{"formula": "brownmillerite Sr2In2O5", "sg": "Ima2", "case": "-1.6% uniaxial strain along [100]", "xc": "GGA-PBEsol", "mean atomic volume [A^3/atom]": 15.3, "experimental value": "unstrained Sr2In2O5 (Ima2): volume 15.46 Å³/atom (diffraction)"}
{"formula": "Ca2ScTaO6", "sg": "I4/m", "xc": "GGA-PBEsol", "mean atomic volume [A^3/atom]": 12.2}
{"formula": "Re3Sn", "sg": "#223", "xc": "HSE12", "mean atomic volume [A^3/atom]": 15.8}
{"formula": "MgBi2O6", "sg": "P42/mnm", "case": "-1% biaxial strain in the (001) plane", "xc": "GGA-PBEsol", "mean atomic volume [A^3/atom]": 12.7}
{"formula": "Sr2ZnO2I2", "sg": "C2/m", "xc": "PBEsol+D3(BJ)", "mean atomic volume [A^3/atom]": 22.8}
{"formula": "Ca2SnSiAs4", "sg": "#82", "xc": "PET-OMAD-S (machine-learned potential)", "mean atomic volume [A^3/atom]": 26.0}
{"formula": "YScNb2Ge2", "sg": "#99", "xc": "HSE", "mean atomic volume [A^3/atom]": 20.1}
{"formula": "InPO4", "sg": "I41/amd", "xc": "HSE", "mean atomic volume [A^3/atom]": 11.0, "experimental value": "InPO4 (Cmcm): volume 11.75 Å³/atom (diffraction)"}
{"formula": "HP-Bi2O3", "sg": "P31c", "case": "-0.8% biaxial strain in the (0001) plane", "xc": "GGA-PBEsol", "mean atomic volume [A^3/atom]": 15.2, "experimental value": "unstrained Bi2O3 (P-421c): volume 16.88 Å³/atom (diffraction)"}
{"formula": "SiS2", "sg": "Pna21", "case": "+1.5% biaxial strain in the (001) plane", "xc": "PET-OMAD-S (machine-learned potential)", "mean atomic volume [A^3/atom]": 22.2, "experimental value": "unstrained SiS2 (I-42d): volume 21.34 Å³/atom (diffraction)"}
{"formula": "ScIn3GaN5", "sg": "#160", "case": "-2.25% biaxial strain parallel to (0001)", "xc": "HISS", "mean atomic volume [A^3/atom]": 13.7}
{"formula": "In3GaP3As", "sg": "#6", "case": "-2.25% biaxial strain parallel to (001)", "xc": "LDA", "mean atomic volume [A^3/atom]": 23.4}
{"formula": "RhPdAg4", "sg": "#47", "xc": "GGA-PBEsol", "mean atomic volume [A^3/atom]": 15.7}
{"formula": "ordered W0.5Mo0.5", "sg": "#146", "xc": "PET-MAD-S 1.6 (machine-learned potential)", "mean atomic volume [A^3/atom]": 16.0}
{"formula": "K2ZnGeO4", "sg": "#82", "xc": "SevenNet-l3i5 (machine-learned potential)", "mean atomic volume [A^3/atom]": 15.9}
{"formula": "YTa2Ge2", "sg": "#139", "xc": "r²SCAN", "mean atomic volume [A^3/atom]": 19.4}
{"formula": "Rb2PdF2I2", "sg": "Pmm2", "xc": "GGA-PBEsol", "mean atomic volume [A^3/atom]": 30.4}
{"formula": "Mg2Pb2SnS5", "sg": "#160", "case": "under uniaxial strain of -1.2% in the [0001] direction", "xc": "vdW-DF-C09", "mean atomic volume [A^3/atom]": 22.5}
{"formula": "B2AsSb", "sg": "#160", "case": "+0.8% biaxial strain parallel to (0001)", "xc": "GGA-PBEsol", "mean atomic volume [A^3/atom]": 16.0}
{"formula": "Sr5Se3STe", "sg": "Cm", "xc": "PET-MAD-S 1.6 (machine-learned potential)", "mean atomic volume [A^3/atom]": 31.4}
{"formula": "TiRuFeAl", "sg": "#119", "xc": "GGA-PBEsol", "mean atomic volume [A^3/atom]": 12.9}
{"formula": "SrYScTe4", "sg": "#10", "case": "+2.4% biaxial strain parallel to (001)", "xc": "r²SCAN", "mean atomic volume [A^3/atom]": 37.1}
{"formula": "MgGa2Se2Te2", "sg": "C2", "xc": "r²SCAN", "mean atomic volume [A^3/atom]": 29.1}
{"formula": "LiIn5", "sg": "P4/mmm", "xc": "GGA-PBEsol", "mean atomic volume [A^3/atom]": 23.5}
{"formula": "PbSnTe2", "sg": "#166", "xc": "GGA-PBEsol", "mean atomic volume [A^3/atom]": 32.3}
{"formula": "Sc3Ni2Zn", "sg": "P4/mmm", "xc": "r²SCAN-L", "mean atomic volume [A^3/atom]": 16.6}
{"formula": "KNaSnF6", "sg": "#149", "xc": "GGA-PBEsol", "mean atomic volume [A^3/atom]": 17.6, "experimental value": "KNaSnF6 (Pna21): volume 15.98 Å³/atom (diffraction)"}
{"formula": "MgZnCdSe2Te", "sg": "#8", "xc": "GGA-PBEsol", "mean atomic volume [A^3/atom]": 27.5}
{"formula": "K2GeSeTe", "sg": "P21/m", "xc": "r²SCAN+rVV10", "mean atomic volume [A^3/atom]": 35.3}
{"formula": "PtSnS2Se", "sg": "#12", "xc": "rVV10", "mean atomic volume [A^3/atom]": 25.4}
{"formula": "LaPt5P", "sg": "#123", "xc": "LDA", "mean atomic volume [A^3/atom]": 16.6}
{"formula": "SrAg6F8", "sg": "#148", "xc": "PET-MAD-S 1.6 (machine-learned potential)", "mean atomic volume [A^3/atom]": 15.6}